Nb3B2(100) surface (P4/mbm), 9.3 Å film / DFT (PBE) / average distance from each atom to its closest neighbor: 2.166 angstrom / extent of the slab's atomic coordinates along the surface normal: 8.064 angstrom / min. internuclear distance: 1.762 angstrom
InAlS3 (Cm), freestanding sheet, 1 layer / PBE+D3(BJ) / cleaving energy: 0.3 J m-2
CdS (cadmium sulfide) (I-4m2), under +2% of biaxial strain in the (001) plane / hybrid DFT (HSE06) / calculated widest gap in the density of states around EF: 1.928 eV / calculated highest occupied to lowest unoccupied eigenvalue gap: 1.928 eV; vs measured: unstrained CdS (hexagonal, P63mc): band gap = 2.53 eV
AgAl (P-6m2) / DFT (PBE) / near-Fermi-level density of states (DOS, window half-width ≈ 0.4 eV): 0.233 states/eV per atom
zinc-blende beryllium sulfide (F-43m) / DFT (PBE) / atomic volume: 14 Å³/atom
monoclinic NaOH (P21/m), neutral H vacancy, 24-atom cell / vdW-DF-cx / net spin magnetic moment per cell: 1 μB / maximum spin magnetic moment on a single atom: 0.817 μB
La3Pt2 (R-3) / DFT (PBE) / calculated band-gap energy: 0.0 eV
RuIr(11-20) surface (R-3m), 5.4 Å film / PET-OMAD-S (machine-learned potential) / E_surf: 3.3 J m-2
CrCl3 (chromium(III) chloride) (C2/m), freestanding sheet, 2 layers / rSCAN / maximum spin magnetic moment on a single atom: 2.776 μB
AgTlTe (Pnma) / HSE06@PBE / calculated lowest direct bandgap: 1.212 eV
α-SnSe (Pnma), sheet, 2 layers / RPBE+SOC / electron affinity χ: 3.4 eV; vs measured: SnSe (orthorhombic (GeS-type, Pnma)): electron affinity = 4.03 eV ((100) face, photoemission plus optical absorption)
ReRu3(0001) surface (P6_3/mmc), 6.5 Å film / DFT (PBE) / near-Fermi-level density of states (DOS, window half-width ≈ 0.2 eV): 0.801 states/eV per atom
MgSiO3 (magnesium metasilicate) (C2/m) / MACE-MPA-0 (machine-learned potential) / ΔEf: -2.7 eV/atom; vs measured: MgSiO3 (phase not stated): formation enthalpy = -1548 kJ/mol, or -3.2098 eV/atom (298 K)
ordered Sc0.5Al0.5N (Pna2_1), neutral missing N atom (v_N) (site 2 of 2), 32-atom cell / r2SCAN+rVV10 / net spin magnetic moment per cell: 1 μB / maximum spin magnetic moment on a single atom: 0.089 μB
ordered Sc0.5In0.5N (Pm), neutral N self-interstitial (N_i), 24-atom cell / DFT (r2SCAN) / calculated widest gap in the density of states around EF: 0.672 eV / calculated highest occupied to lowest unoccupied eigenvalue gap: 0.000 eV
CdPd7Si4 (Cm), far pair / rVV10 (remark: doubtful: the cells may differ in a second way, such as a distortion that only some of them made, so their differences needn't come from the stated change) / near-Fermi-level density of states (DOS, window half-width ≈ 0.4 eV): 0.318 states/eV per atom
TiCrP(10-10) surface (P-62m), 11.0 Å film / DFT (PBEsol) (remark: doubtful) / E_surf: 2.9 J m-2
LiCu2F5(001) surface (Cmcm), 14.6 Å film / PET-OMat-S (machine-learned potential) / E_surf: 0.3 J m-2
CuPt-ordered Ga2PAs (R3m), (11-20) surface, 6.0 Å film / WC / E_surf: 0.8 J m-2
rock-salt chromium nitride(110) surface, 7.2 Å film / CHGNet 0.3.0 (machine-learned potential) (remark: not the ground state) / E_surf: 0.8 J m-2
ordered Cd0.8Hg0.2Te0.6Se0.4 (Imm2) / PET-OMat-S+D3(BJ) (machine-learned potential) / polycrystalline shear modulus in the Voigt-Reuss-Hill approximation: 12.34 GPa / Young's modulus (Voigt–Reuss–Hill average): 33.76 GPa / maximum phonon frequency at Γ (simulation cell): 185.0 cm⁻¹ / enthalpy of mixing ΔH_mix from the Imm2 end members Cd4HgTe5 and Cd4HgSe5: 8.345 meV/atom / Poisson's ratio (Voigt–Reuss–Hill average): 0.368 / longitudinal sound velocity vl (polycrystalline): 3.107 km s⁻¹
RuNiGe2(001) surface (P2_1), 4.7 Å film / DFT (PBEsol) / workfunction: 4.8 eV
Cu3PdN (Pm-3m) / DFT (PBEsol) / calculated band-gap energy: 0.0 eV
NaGaTe2 (I4/mcm) / PET-MAD-S 1.6 (machine-learned potential) / ΔEf: -0.7 eV/atom
Ni3PdGeSi3 (Pm) / PET-OMat-S (machine-learned potential) / atomic volume: 13 Å³/atom
ordered MgS0.6Te0.4(100) surface (I-4m2), 6.4 Å film / hybrid DFT (HSE06) / IP: 5.7 eV
ordered Ge0.5Si0.5O2 (P2_1) / PBE0@PBE / calculated lowest direct bandgap: 7.182 eV
SnSb2Te4 (R-3m) / TPSS / directional harmonic mean hole mass ⟨1/mh*⟩⁻¹: 0.139 mₑ
W2CO(11-20) surface (P3m1), 5.9 Å film / DFT (PBE) / near-Fermi-level density of states (DOS, window half-width ≈ 0.2 eV): 0.395 states/eV per atom
ordered Cd0.5Mg0.5S0.5Se0.5 (R3m), neutral S on the Se site (S_Se), 28-atom cell, from the pure elements / DFT (LDA) (remark: doubtful) / formation energy E_f: -0.4 eV
FePt2Ni4(11-20) surface (R-3m), 4.0 Å film / DFT (PBE) / average distance from each atom to its closest neighbor: 2.429 angstrom / extent of the slab's atomic coordinates along the surface normal: 2.738 angstrom / min. internuclear distance: 2.243 angstrom
SnC3O8 (C2), Al substituting for C (site 1 of 2), 1 in 6 / HSE06@PBE (remark: doubtful) / calculated widest gap in the density of states around EF: 2.248 eV